First-principles data

We ran HSE06 on hexagonal Hg2NCl [P63/mmc] and found that its computed band gap is 2.5 eV.
When ZrS2Br2 [C2/m] is calculated with rVV10, the formation energy is -1.4 eV/atom.
When tetragonal MoVTa4(101) surface [P4/mmm] (12.1 Å thick) is calculated with mBEEF, the work function is 3.7 eV.
When Bi substituting for Sb in rhombohedral Sb2Te3 [R-3m] (1 in 14) is calculated with rev-vdW-DF2, the substitution energy is -0.2 eV.
We ran PBEsol on rhombohedral KN3 [R-3m] and found that its lowest optical phonon at the zone centre (negative if imaginary) is 128.2 cm⁻¹.
When orthorhombic Sn5Ag6Ca3Si [Fmm2] is calculated with r2SCAN, the density of states within about 0.4 eV of the Fermi level is 0.331 states/eV per atom and the energy of mixing from CaAg2Si2 and CaAg2Sn2 in the I4/mmm structure is 10.76 meV/atom.
We ran HSE06 on a neutral cadmium-on-lead antisite in trigonal CdPb2SeTe2 [P-3m1] (periodic cell with 24 atoms) and found that its mean outward shift of the defect site's first shell of neighbours is -0.130 Å and its largest shift of a host atom is 0.206 Å.
We ran PBEsol+SOC on a niobium-for-cadmium substitution in zinc-blende CdTe [F-43m] (12.5% Nb-doped) and found that its computed widest gap near the Fermi level is 0.385 eV and its computed gap between filled and empty levels is 0.000 eV. In experiments on undoped CdTe (sphalerite, F-43m), the band gap is 1.5 eV (at Γ).
We ran BEEF-vdW on Ga substituting for Zn in HfPd9Zn2 [P4/mmm] (1 in 4) and found that its substitution energy is -0.6 eV.
We ran r2SCAN on a zinc-for-lithium substitution in cubic Ta4SrLi3O12 [Im-3] (1/6 substitution) and found that its density of states within about 0.4 eV of the Fermi level is 0.176 states/eV per atom.
When Zr2N2S [P-3m1] is calculated with HSE06, the computed band gap is 1.4 eV. Measurements on Zr2N2S (P63/mmc) find an optical gap of 2.9 eV (film, nanostructure, 99 nm, ellipsometry).
We ran r2SCAN+D3(BJ) on a 2D form of monoclinic TiZrHf2Te8 [C2/m] (2 layers thick) and found that its work function is 4.9 eV.
We ran DD-r2SCANH on a neutral vacancy on the cobalt sublattice in monoclinic CoI3 [C2/m] (periodic cell with 32 atoms) (remark: doubtful) and found that its net spin moment of the cell is 1 μB.
We ran PBEsol on monoclinic SrSeO3(100) surface [P21/m] (16.9 Å thick) and found that its computed smallest direct gap is 3.730 eV.
When trigonal La2GdO3 [P-3m1] is calculated with HSE06, the magnetic moment is 1.2 μB/atom.
We ran MS-PBEl on a neutral sulfur-on-selenium antisite in orthorhombic PtCs2SSe [Imm2] (35 atoms per supercell, pure elements as reference) (remark: doubtful: it includes the strain energy of another functional's geometry) and found that its formation energy is 0.0 eV.
When a neutral zinc-on-indium antisite in monoclinic In2ZnMg5 [C2/m] (32 atoms per supercell, pure elements as reference) is calculated with r2SCAN+rVV10, the formation energy is 0.3 eV.
When a lead-for-tin substitution in hexagonal SnAu2Ba [P63/mmc] (1/8 substitution) is calculated with r2SCAN+SOC, the density of states within about 0.4 eV of the Fermi level is 0.468 states/eV per atom.
We ran r2SCAN on orthorhombic NbTiSr2B8 [Immm] and found that its density is 5.027 g/cm³, its mean distance to the nearest neighbour is 2.088 Å, its lattice constant a is 3.137 Å, its lattice constant b is 5.428 Å, its lattice constant c is 15.62 Å and its mean distance from Nb to its 12 nearest neighbours is 2.429 Å.
We ran r2SCAN on the (11-20) surface of Pt2PdSi4 [R-3m] (9.6 Å film) and found that its mean distance to the nearest neighbour is 2.385 Å, its distance between the film's outermost nuclei is 7.809 Å and its shortest distance between two atoms is 2.306 Å.
When tetragonal AuCuCs2Cl6(100) surface [I4/mmm] (14.2 Å thick) is calculated with MACE-MPA-0 (machine-learned potential), the surface energy is 0.1 J/m2.
When monoclinic ZrSnBr6 [C2/m] is calculated with LDA (remark: doubtful), the hole mass (harmonic mean over directions) is 0.407 m_e.
When a nickel-for-tin substitution in chalcopyrite SnZnP2 (1/10 substitution) is calculated with SCAN0, the computed widest gap near the Fermi level is 0.614 eV, the net spin moment of the cell is 2 μB and the largest spin moment on one atom is 1.234 μB. In experiments on undoped SnZnP2 (I-42d), the band gap is 1.66 eV.
We ran r2SCAN on a neutral Nb-on-Mo antisite in NbWMo2Si8 [I4/mmm] (24-atom cell) and found that its mean outward shift of the defect site's first shell of neighbours is 0.017 Å and its largest shift of a host atom is 0.022 Å.
We ran PET-OMat-S (machine-learned potential) on HfAuCuZn [F-43m] and found that its volume is 16 Å³/atom.
We ran PBEsol on AuCd-type PtNb(100) surface (11.5 Å thick) and found that its work function is 4.8 eV.
When hexagonal AlZn3Sc2(10-10) surface [P63/mmc] (4.5 Å thick) is calculated with r2SCAN, the mean distance to the nearest neighbour is 2.701 Å, the distance between the film's outermost nuclei is 3.422 Å and the shortest distance between two atoms is 2.477 Å.
We ran HSE06 on the neutral carbon interstitial in monoclinic Ti3Zr2HfN6 [P2/m] (24 atoms per supercell, pure elements as reference) (remark: doubtful: it includes the strain energy of another functional's geometry) and found that its formation energy is 3.3 eV.
When an antimony-for-tellurium substitution (site 2 of 2) in monoclinic In3Y2LaTe6 [C2/m] (1/18 substitution) is calculated with TM, the computed gap between filled and empty levels is 0.000 eV.
When orthorhombic InMgCa3(001) surface [Cmcm] (8.2 Å thick) is calculated with r2SCAN, the mean distance to the nearest neighbour is 3.312 Å, the distance between the film's outermost nuclei is 5.723 Å and the shortest distance between two atoms is 3.264 Å.
We ran r2SCAN on a neutral O vacancy (site 1 of 2) in NaCoNi2O6 [C2/m] (30-atom cell) and found that its computed widest gap near the Fermi level is 0.684 eV and its computed gap between filled and empty levels is 0.684 eV.
When a neutral Mn vacancy (next to 8 Ti) in Ti2NbMn3 [P4/mmm] (24-atom cell) is calculated with PBEsol, the density of states within about 0.4 eV of the Fermi level is 0.965 states/eV per atom, the spin polarisation near the Fermi level is -13.32 %, the net spin moment of the cell is 2.015 μB and the largest spin moment on one atom is 0.432 μB.